[r²SCAN] GaMg₂Ba₂ in C2/c, monoclinic: cell volume per atom = 34.4 Å³ per atom
[LDA] ZrNbMo2Cr4C4 in I4mm: DOS within ~0.4 eV of EF = 0.652 states/eV per atom
[r²SCAN] SnAg₂BeS₄ in I4̄, tetragonal, (100) slab, d_slab = 8.4 Å: surface energy γ = 0.82 J m-2
[r2SCAN+D3(BJ)] La₂H₂Cl₃I in P3m1, trigonal, neutral interstitial F (Fᵢ), 32 atoms/cell (remark: doubtful): calculated maximum gap around the Fermi energy = 3.452 eV
[r2SCAN-L] PtRu₃Y₂Si₄ in P4̄m2, tetragonal, neutral Ru vacancy (VRu) (site 1 of 3), 30 atoms/cell: DOS within ~0.4 eV of EF = 0.474 states/eV per atom
[OFR2] ScIrGa in Pnma (remark: doubtful: it includes the strain energy of another functional's geometry): enthalpy of formation = -0.90 eV per atom
[GGA-PBEsol] NiSbTe in P213, (001) surface, 9.4 Å film: calculated E_gap = 0.00 eV
[BEEF-vdW] GdSeO3Cl in Pnma, (010) surface, 10.5 Å film: max. atomic spin moment ms = 6.757 Bohr magnetons
[r²SCAN] Zr₂Hf₂CN₃ in R3̄m, rhombohedral: unit-cell parameter a = 3.240 Å, lattice constant c = 31.80 Å
[HSE] CrInScF₆ in C2, monoclinic, neutral F self-interstitial (Fᵢ), 27 atoms/cell: calculated maximum gap around the Fermi energy = 3.033 eV, calculated E_gap (HOMO-LUMO) = 3.033 eV, total magnetization of the cell = 11 Bohr magnetons, max. atomic spin moment ms = 3.341 Bohr magnetons
[HSE] K2CuNbSe4 in Fddd, (010) surface, 10.0 Å film: ionization energy = 5.23 eV
[GGA-PBEsol] HgCd₂O₃ in R3̄m, rhombohedral, (112̄0) slab, d_slab = 3.4 Å: EA = 4.33 eV
[rev-vdW-DF2] rock-salt CdO: cell volume per atom = 13.3 Å³ per atom; vs measured: volume 12.94 Å³/atom (diffraction)
[HSE] Pd₆Y₂B in R3̄m, rhombohedral, (0001) slab, d_slab = 13.9 Å (remark: doubtful: it includes the strain energy of another functional's geometry): surface energy γ = 1.32 J m-2
[PET-OMAD-S (machine-learned potential)] Hg₂Cd₅Te₇ in Cm, monoclinic, Te-site Se (SeTe) (site 3 of 7), 1 out of 21: ΔE_sub = -0.23 eV
[r²SCAN] Al₂NiY in Cmmm, orthorhombic, (100) slab, d_slab = 4.2 Å: average nearest-neighbor distance = 2.474 Å, film thickness (nucleus to nucleus) = 2.574 Å, minimum distance between any two atoms = 2.344 Å